NiAs-type PtSn in P63/mmc, (10-10) surface, sites: 1
functional: RPA, on RPBE's structures
E_ads(H) from the RPA: -0.10 eV

CsUVO6 in P21/c, No. 14
functional: r²SCAN+rVV10
theoretical density: 5.59 g/cm3
energy relative to competing phases: -64 meV per atom
cohesive energy (E_coh): 6.17 eV/atom
lab value: density = 5.51 g/cm³ (margaritasite)

Ba2RuO3 in Immm, No. 71
functional: HSE06 hybrid DFT
computed direct gap E_g^dir: 1.64 eV

Co5Ir4 in I4/mmm, No. 139
functional: r2SCAN meta-GGA
shear modulus: 125 GPa
E-modulus: 324 GPa

ordered Hg0.75Cd0.25Te in I-42m, No. 121
functional: r²SCAN+rVV10
cell volume per atom: 34.8 A^3/atom

BaCu2GeS4 in P3121, No. 152
functional: r²SCAN+rVV10
cell volume per atom: 21.3 A^3/atom
lab value: BaCu2GeS4 (P31): volume = 21.65 Å³/atom (diffraction)

MoPdSi in Pnma, No. 62
functional: r2SCAN meta-GGA
cell volume per atom: 14.2 A^3/atom

tetragonal LaBiOS2 (001)
functional: r²SCAN+rVV10
ionization potential (IP): 5.31 eV

RbSr2Nb3O10 in P4/mmm
functional: a fit to the RPA's screening (on r²SCAN's bands)
inverse range of the dielectric screening: 1.36 Å⁻¹

Li2SrPbO4 (001) in I-42m, No. 121
functional: r2SCAN meta-GGA
remark: may be polar
surface energy γ: 1.59 J/m^2

ScRhTe in F-43m
functional: r²SCAN+rVV10
formation enthalpy: -1.20 eV/atom

Fe5Ge (11-20) in P-3m1, No. 164, slab: large
functional: RPBE
DFT-RPBE adsorption energy E_ads of O: -0.679 eV

TiV2Se4 in C2/m
functional: r2SCAN meta-GGA
cell volume per atom: 19.8 A^3/atom

Ga6S7 in P21/m, No. 11
functional: r²SCAN+rVV10
magnetization M: 0.00 μB per atom

PbAl30SiN32 in P-43m, no spin
functional: r2SCAN meta-GGA
formation enthalpy: -1.47 eV/atom

Sr16Al24O48NSe3 in F-43m, No. 216
functional: r2SCAN meta-GGA
theoretical density: 3.19 g/cm3

ordered Sn0.5Si0.5Se2 in I-4, No. 82
functional: r2SCAN meta-GGA
theoretical density: 4.33 g/cm3
energy relative to competing phases: 15 meV per atom
cohesive energy (E_coh): 3.47 eV/atom

Sr2V3O9 in Cc, No. 9
functional: r²SCAN+rVV10
largest local moment: 0.68 μB
volume magnetization μ_0M: 0.00 T
energetic preference for ferromagnetism over the lowest-lying alternative ordering: -6 meV per magnetic atom

WRu3 in P-6m2
functional: r²SCAN+rVV10
shear modulus: 150 GPa
E-modulus: 392 GPa

NaGa3Ge in I4mm, No. 107
functional: r²SCAN+rVV10
cell volume per atom: 20.0 A^3/atom

Al2GeSe in I-42d, No. 122
functional: HSE06 hybrid DFT
computed direct gap E_g^dir: 1.99 eV
computed band gap with SOC: 1.78 eV

K2HfO3 in P63/mcm, No. 193
functional: HSE06 hybrid DFT
computed electronic band gap: 5.77 eV

BaNpO4 in Pbcm
functional: HSE06 hybrid DFT
computed direct gap E_g^dir: 3.87 eV
theoretical density: 7.67 g/cm3
energy relative to competing phases: -64 meV per atom

AgSn2Se3 in Immm, (010) surface
functional: r²SCAN+rVV10
work function Φ: 4.48 eV

L12-ordered AgAu3 (111)
functional: r2SCAN meta-GGA
surface energy γ: 0.91 J/m^2

CdSn2As2 in R-3m, No. 166, neutral vacant Cd site
functional: r²SCAN+rVV10
net moment change per monovacancy (ΔM_vac): 0.00 μB

Ag2InGaTe2Se2 in C2, No. 5
functional: r2SCAN meta-GGA
theoretical density: 5.76 g/cm3
energy relative to competing phases: 24 meV per atom
cohesive energy (E_coh): 3.00 eV/atom

24R-SiC in R3m, Ni on Si's site
functional: the study of a defect (r²SCAN, against HSE06's band edges)
formation energy of the defect with the Fermi level at mid-gap, under growth conditions that favour it: 4.29 eV

realgar (As4S4), C dopant on a S site
functional: r²SCAN+rVV10, against HSE06's band edges
acceptor ionization energy ΔE_A from the valence band edge: 1.45 eV
depth of the defect's deepest level from the nearer band edge: 0.81 eV
defect luminescence band maximum: 1.01 eV
classical energy barrier to non-radiative capture at the defect: 0.67 eV

MgHf2Ni9 in R-3m, No. 166
functional: r2SCAN meta-GGA
theoretical density: 10.22 g/cm3
energy relative to competing phases: 56 meV per atom
cohesive energy (E_coh): 5.01 eV/atom
DOS(E_F): 0.63 per eV per atom

CrIn31P32 in Cmm2
functional: r²SCAN+rVV10
computed electronic band gap: 0.15 eV

Ca7AgPd8Te8O48 in P-1, No. 2
functional: r²SCANh
remark: the magnetic order is undecided
largest local moment: 0.52 μB
volume magnetization μ_0M: 0.01 T